DFT results

orthorhombic lutetium sesquioxide (Lu2O3) (No. 63), (010) in-plane biaxial strain of -2%; PET-MAD-S 1.6+D3(BJ) (machine-learned potential); volume 12.0 Å³/atom [expt.: unstrained Lu2O3 (I213): volume = 13.94 Å³/atom (diffraction)]
CaSrZr2O6 (I-42m), at 4 GPa; r2SCAN; volume 13.2 Å³/atom